rhombohedral Sb (space group R-3m)
functional: r2SCAN+D3(BJ)
average volume per atom: 30.5 Å^3/atom
observed: volume 30.14 Å³/atom (diffraction)

aluminum arsenide (AlAs)
functional: PET-OMat-S (machine-learned potential)
average volume per atom: 23.6 Å^3/atom
observed: volume 22.67 Å³/atom (diffraction)

ordered Mg0.5Hg0.5S (space group No. 115), -1% [001] uniaxial strain
functional: PET-MAD-S 1.6+D3(BJ) (machine-learned potential)
average volume per atom: 23.9 Å^3/atom

AuAgIn (space group F-43m)
functional: PBE
average volume per atom: 23.1 Å^3/atom

calcium magnesium arsenide (CaMg2As2) (space group No. 164), (0001) in-plane biaxial strain of +1.5%
functional: PET-MAD-S 1.6 (machine-learned potential)
average volume per atom: 23.8 Å^3/atom
observed: unstrained CaMg2As2 (P-3m1): volume 23.26 Å³/atom (diffraction)

IrAl3 intermetallic (space group No. 194), (0001) in-plane biaxial strain of -3%
functional: PBEsol
average volume per atom: 14.5 Å^3/atom

TaTiC2 (space group P4/mmm), 1 + 1 superlattice
functional: PBE
average volume per atom: 10.8 Å^3/atom

carbon (C) (space group No. 166)
functional: LDA
average volume per atom: 8.9 Å^3/atom
observed: C (Fd-3m): volume 5.67 Å³/atom (293 K, diffraction)

SnPb2STe2 (space group No. 164)
functional: LDA
average volume per atom: 28.9 Å^3/atom

CaAgTeF (space group P4/nmm)
functional: PBEsol
average volume per atom: 20.1 Å^3/atom

AlB2-type niobium diboride (space group No. 191), 2 GPa
functional: SevenNet-l3i5 (machine-learned potential)
average volume per atom: 9.3 Å^3/atom

2H delafossite copper aluminum oxide
functional: LDA
average volume per atom: 9.7 Å^3/atom
observed: volume 9.99 Å³/atom (diffraction)

hafnium molybdenum titanium nitride (HfMoTi2N4) (space group No. 99)
functional: SevenNet-0 (machine-learned potential)
average volume per atom: 10.3 Å^3/atom

stumpflite (PtSb)
functional: LDA
average volume per atom: 20.5 Å^3/atom
observed: volume 20.10 Å³/atom (diffraction)

sphalerite (zinc sulfide)
functional: PBE+SOC
average volume per atom: 20.7 Å^3/atom
observed: volume 19.78 Å³/atom (diffraction)

B3 zinc oxide
functional: PBEsol
average volume per atom: 11.8 Å^3/atom
observed: ZnO (P63mc): volume 11.80 Å³/atom (diffraction)